Simulation summary

r2SCANh gives K2Hg(NO3)4 in I-42m a net moment of 0.00 μB/atom.

r²SCAN predicts that Ba5Te3I4 in C2/m, #12 has a net moment of 0.00 μB/atom.

r²SCAN predicts that VMn4CoAl2 in R3m, #160 has a net moment of 0.26 μB/atom.

r²SCAN gives Li2BaCaI6 in Amm2 a net moment of 0.00 μB/atom.

r2SCAN+rVV10 gives Ruddlesden–Popper Cs2SnI2Cl2 a net moment of 0.00 μB/atom.

r²SCAN gives MgB4C2N2 in P21212, #18 a net moment of 0.00 μB/atom.

GGA-PBE predicts that MnAs (manganese arsenide) in Pnma, #62 has a net moment of 0.90 μB/atom. When MnAs (hexagonal NiAs-type, P63/mmc) is measured, the saturation moment per atom is 1.7 μB (single crystal, 0 K, magnetization).

r²SCAN gives LaTiGe in P4/nmm, #129 a net moment of 0.00 μB/atom.

r²SCAN gives Ti2Co3Sn in P-3m1 a net moment of 0.50 μB/atom.

r²SCAN gives V3S4 (trivanadium tetrasulfide) in C2/m, #12 a net moment of 0.00 μB/atom.

r2SCAN+U gives NaZnFeF6 in P-31c, #163 a net moment of 0.00 μB/atom.

r²SCAN predicts that Tb6OsIr in Pmc21, #26 (remark: 4f moments left out) has a net moment of 0.00 μB/atom.

r²SCAN predicts that AuInCl4 in C2/c has a net moment of 0.00 μB/atom.

GGA-PBE predicts that CeMg2Cd3Zn in Fmm2 has a net moment of 0.00 μB/atom.

GGA-PBE gives LiLa2FeO6 in I4/m, #87 a net moment of 0.00 μB/atom.

HSEsol predicts that LiScP2Se6 in P-31c, #163 has a net moment of 0.00 μB/atom.

r²SCAN gives AlF3 in Im-3 a net moment of 0.00 μB/atom.

optB86b-vdW predicts that LuBi2O4I in P4/mmm, #123 has a net moment of 0.00 μB/atom.

r2SCAN+rVV10 gives Hg3O2(SO4) (basic mercuric sulfate) in Cm, #8 a net moment of 0.00 μB/atom.

r2SCAN+rVV10 gives Cs2RbIrCl6 in Cmmm, #65 a net moment of 0.00 μB/atom.

r2SCAN+U predicts that Ag2RuVO6 in R-3 has a net moment of 0.00 μB/atom.

r2SCAN+U predicts that Ca2YMo3O8 in R-3m has a net moment of 0.00 μB/atom.

r2SCAN+rVV10 predicts that Ni5U2O12 in R-3 has a net moment of 0.42 μB/atom.

r2SCAN+rVV10 predicts that NbSiN3 in P3m1, #156 has a net moment of 0.00 μB/atom.